First-principles data

Crystal & Symmetry & System & Method & Remark & Result & observed \\
\hline
TlO$_{3}$Cl & R3m, no. 160 & neutral chlorine-on-thallium antisite defect (ClTl), 35-atom simulation cell & DFT-r2SCAN & doubtful & calculated widest gap near the Fermi level 4.433 eV & - \\
lutetium orthovanadate & Cmcm, no. 63 & tantalum-on-vanadium substitution (Ta$_\text{V}$), 1 in every 6 substituted & r2SCAN+D3(BJ)-ATM & - & calculated widest gap near the Fermi level 3.704 eV; calculated gap between filled and empty levels 3.704 eV & undoped LuVO4 (I41/amd): band gap = 3.8 eV (single crystal) \\
LaY$_{2}$Sc$_{3}$O$_{9}$ (lanthanum yttrium scandium oxide) & P1, no. 1 & hafnium-on-yttrium substitution (HfY) (site 1 of 2), 1 in every 4 substituted & DFT-HSE06 & - & calculated widest gap near the Fermi level 4.414 eV; calculated gap between filled and empty levels 0.000 eV & - \\
NiCsC$_{3}$N$_{3}$S$_{3}$ & P2$_{1}$/c, no. 14 & neutral nitrogen vacancy defect (VN) (site 2 of 3), 44-atom simulation cell & HISS & - & calculated widest gap near the Fermi level 2.484 eV; calculated gap between filled and empty levels 2.484 eV; net spin moment of the cell 7 μB; largest spin moment on one atom 1.734 μB & - \\
wolframite InTaO4 & P2/c & Nb substituting for In, 1 in 4 & HLE17 & - & calculated widest gap near the Fermi level 2.852 eV; calculated gap between filled and empty levels 0.700 eV & - \\
TiSn4S5Se5 & - & Bi substituting for S (site 1 of 5) in a sheet, 1 in 10 & DFT (LDA) & - & calculated widest gap near the Fermi level 0.351 eV; calculated gap between filled and empty levels 0.000 eV & - \\
BeCu2I4 & I-42m & neutral Be vacancy, 35-atom cell & WC & - & calculated widest gap near the Fermi level 2.007 eV; calculated gap between filled and empty levels 0.000 eV & - \\
cadmoselite (cadmium selenide) & - & - & DD-RSH-CAM & doubtful: differences from other cells or methods may come from unequal k-meshes, smearings or other settings & calculated widest gap near the Fermi level 1.973 eV; calculated gap between filled and empty levels 1.973 eV & band gap = 1.75 eV (n-type) \\
chalcopyrite AGSe & - & sodium-on-silver substitution (NaAg), 1 in every 10 substituted & r2SCAN+rVV10 & - & calculated widest gap near the Fermi level 0.957 eV; calculated gap between filled and empty levels 0.957 eV & undoped AgGaSe2 (chalcopyrite, I-42d): band gap = 1.83 eV (300 K) \\
ScAgZrSe$_{4}$ (scandium silver zirconium selenide) & Imma, no. 74 & aluminum-on-scandium substitution (AlSc), 1 in every 4 substituted & DFT-HSE06 & - & calculated widest gap near the Fermi level 1.016 eV; calculated gap between filled and empty levels 1.016 eV & - \\
Cs2PtH4 & P42/mnm & neutral Pt interstitial, 28-atom cell & GW (G0W0 from r2SCAN) & - & calculated widest gap near the Fermi level 3.680 eV; calculated gap between filled and empty levels 3.680 eV & - \\
Zr$_{3}$Pt$_{4}$Sb$_{4}$ (zirconium platinum antimonide) & I$\bar{4}$2m, no. 121 & neutral antimony-on-zirconium antisite defect (SbZr) (site 1 of 2), 33-atom simulation cell & DFT-r2SCAN & - & calculated widest gap near the Fermi level 0.522 eV; calculated gap between filled and empty levels 0.000 eV & - \\
MgP$_{2}$ (magnesium phosphide) & P4$_{3}$2$_{1}$2, no. 96 & - & DD-r2SCANH & - & calculated widest gap near the Fermi level 2.406 eV; calculated gap between filled and empty levels 2.406 eV & - \\
Ga$_{4}$Se$_{3}$Te$_{3}$ & Cm, no. 8 & - & DFT (LDA) & - & calculated widest gap near the Fermi level 0.490 eV; calculated gap between filled and empty levels 0.490 eV & - \\
ZnCN2 & I-42d & Cd substituting for Zn, 1 in 12 & DFT-HSE06 & - & calculated widest gap near the Fermi level 4.666 eV; calculated gap between filled and empty levels 4.666 eV & undoped ZnCN2 (I-42d): band gap = 4.32 eV (indirect gap) \\
Ga$_{4}$PAs$_{3}$ & Amm2, no. 38 & - & DFT-r2SCAN & - & calculated widest gap near the Fermi level 1.206 eV; calculated gap between filled and empty levels 1.206 eV & Ga4PAs3 (alloy, F-43m): band gap = 1.72 eV (film, photoluminescence) \\
MgAg$_{2}$SnSe$_{4}$ (magnesium silver tin selenide) & I$\bar{4}$2m, no. 121 & - & DFT (LDA) & - & calculated widest gap near the Fermi level 0.542 eV; calculated gap between filled and empty levels 0.000 eV & - \\
CrAuF$_{6}$ (chromium gold fluoride) & R$\bar{3}$, no. 148 & neutral gold vacancy defect (VAu), 32-atom simulation cell & DFT-HSE06 & - & calculated widest gap near the Fermi level 1.835 eV; calculated gap between filled and empty levels 1.835 eV; net spin moment of the cell 3 μB; largest spin moment on one atom 2.437 μB & - \\
CsFeF$_{4}$ (cesium iron fluoride) & P4/nmm, no. 129 & - & DFT-HSE06 & not the ground state & calculated widest gap near the Fermi level 3.694 eV; calculated gap between filled and empty levels 3.694 eV; largest spin moment on one atom 4.375 μB & - \\
Ba$_{3}$W$_{2}$O$_{9}$ (barium tungsten oxide) & R$\bar{3}$c, no. 167 & - & SCAN+rVV10 & - & calculated widest gap near the Fermi level 3.982 eV; calculated gap between filled and empty levels 3.982 eV & - \\
cesium sodium iron chloride & I4/mmm, no. 139 & - & DFT-HSE06 & - & calculated widest gap near the Fermi level 3.115 eV; calculated gap between filled and empty levels 3.115 eV; largest spin moment on one atom 4.197 μB & Cs2NaFeCl6 (Fm-3m): band gap = 2.07 eV, ordered moment = 3.4 μB (for Fe, 1.5 K, neutron powder diffraction) \\
Sn$_{2}$ZrS$_{2}$Se$_{4}$ & P3m1, no. 156 & lead-on-tin substitution (PbSn) (next to 3 S and 3 Se), 1 in every 8 substituted & SCAN0 & doubtful & calculated widest gap near the Fermi level 1.274 eV; calculated gap between filled and empty levels 1.274 eV & - \\
AlRbSbH & R3m, no. 160 & - & DFT (LDA) & - & calculated widest gap near the Fermi level 1.621 eV; calculated gap between filled and empty levels 1.621 eV & - \\
Sr$_{2}$Bi$_{2}$O$_{5}$ (strontium bismuth oxide) & Pnma, no. 62 & silicon-on-bismuth substitution (SiBi) (site 2 of 2), 1 in every 8 substituted & DFT-PBEsol & - & calculated widest gap near the Fermi level 1.360 eV; calculated gap between filled and empty levels 0.000 eV & - \\
KNa2AsI6 & R3 & Sb substituting for As, 1 in 4 & LC-ωPBE & - & calculated widest gap near the Fermi level 7.662 eV; calculated gap between filled and empty levels 7.662 eV & - \\
Ga$_{3}$B$_{2}$P$_{5}$ & R3m, no. 160 & - & DFT-HSE06 & - & calculated widest gap near the Fermi level 1.371 eV; calculated gap between filled and empty levels 1.371 eV & - \\
SrBi$_{2}$O$_{4}$ (strontium bismuth oxide) & C2/m, no. 12 & - & RS-DDH & - & calculated widest gap near the Fermi level 4.450 eV; calculated gap between filled and empty levels 4.450 eV & - \\
MgScInS$_{4}$ (magnesium scandium indium sulfide) & Imma, no. 74 & oxygen-on-sulfur substitution (OS) (next to 1 In, 1 Mg and 2 Sc), 1 in every 16 substituted & BLYP & - & calculated widest gap near the Fermi level 0.771 eV; calculated gap between filled and empty levels 0.771 eV & - \\
CsNaHgS$_{2}$ (cesium sodium mercury sulfide) & C2/m, no. 12 & - & DFT-HSE06 & - & calculated widest gap near the Fermi level 3.405 eV; calculated gap between filled and empty levels 3.405 eV & - \\
Sc$_{3}$Ga$_{3}$Al$_{2}$N$_{8}$ (scandium gallium aluminum nitride) & C2/m, no. 12 & arsenic-on-nitrogen substitution (AsN) (site 2 of 5), 1 in every 24 substituted & LC-ωPBE & - & calculated widest gap near the Fermi level 7.393 eV; calculated gap between filled and empty levels 7.393 eV & - \\
palladium(II) sulfate & C2/c, no. 15 & tellurium-on-sulfur substitution (TeS), 1 in every 8 substituted & DSH & - & calculated widest gap near the Fermi level 5.121 eV; calculated gap between filled and empty levels 5.121 eV & - \\
Ga$_{6}$AsSb$_{5}$ & R3, no. 146 & aluminum-on-gallium substitution (AlGa) (site 4 of 4), 1 in every 12 substituted & DFT-HSE06 & - & calculated widest gap near the Fermi level 0.519 eV; calculated gap between filled and empty levels 0.519 eV & - \\